Computed values

At the HSE06 hybrid DFT level, Bi2 O4 Pd1 (#130) shows a computed bandgap of 1.43 eV.

At the GGA-PBE level, L12 UIr3 shows a computed bandgap of 0.00 eV. Experiment gives UIr3 (Pm-3m) a band gap of 0 eV (AuCu3 type, a metal, no gap).

At the GGA-PBE level, K2LiAlH6 (Fm-3m) shows a theoretical density of 1.63 g/cm^3, an energy above the convex hull of competing phases of 9 meV atom⁻¹ and a cohesion energy of 2.31 eV atom⁻¹. Measurements on K2LiAlH6 (R-3m) find a density of 1.571 g/cm³.

At the G0W0@r2SCAN level, H2 In1 Rb1 (#63) shows a G0W0-corrected r2SCAN minimum direct band gap of 1.97 eV and a lowest direct bandgap relative to the fundamental bandgap (one-shot GW from r2SCAN) of 0.02 eV.

According to G0W0@HSE06, Bi1 K1 Sr1 (#129) (start: HSE06) has a minimum direct energy gap Eg from HSE06-based G₀W₀ of 1.79 eV and a minimum direct gap minus fundamental gap (G0W0 on HSE06) of 0.06 eV.

According to r2SCAN+U, F6 Mn1 Rb4 (#139) has a net magnetization of 0.00 μ_B/atom.

According to r2SCAN meta-GGA, Cr3 N1 Rh1 (#221) has a maximum on-site magnetic moment of 2.32 Bohr magnetons, a μ0M of 0.00 T, an absolute value of the spin polarization at EF of 0.0 % and an E(lowest non-FM order) − E(FM) of -324.6 meV per magnetic atom.

According to r2SCAN meta-GGA, Fe1 K1 Se2 (#33) has a computed minimum vertical gap between the valence and conduction bands of 1.15 eV.

At the HSE06 hybrid DFT level, LiBaCuS2 (I-4m2) shows a computed minimum vertical gap between the valence and conduction bands of 1.75 eV.

At the r2SCAN meta-GGA level, Ti2MoN3 (P-62m) shows a ΔHf of -1.34 eV atom⁻¹.

At the r2SCAN+rVV10 level, TlAgCdTe2 (I-4m2) shows a ΔHf of -0.31 eV atom⁻¹.

At the r2SCAN meta-GGA level, La1 Mn1 O1 P1 (#129) shows a computed minimum vertical gap between the valence and conduction bands of 1.21 eV. As measured, it has a band gap of 1.0 eV (295 K, infrared transmission).

At the r2SCAN+rVV10 level, Ce1 Cs2 I6 Na1 (#225) shows a volume per atom of 46.5 Å^3/atom.

At the r2SCAN meta-GGA level, alpha-lead tin fluoride (#129) shows a high-frequency dielectric constant ε∞ (r2SCAN) of 3.57.

According to r2SCAN+rVV10, La3 Pb1 Te3 (#5) has a theoretical density of 7.34 g/cm^3, an energy above the convex hull of competing phases of 13 meV atom⁻¹ and a cohesion energy of 4.94 eV atom⁻¹.

At the HSE06 hybrid DFT level, CsPO2F2 (cesium difluorophosphate) (#74) shows a computed bandgap of 6.87 eV.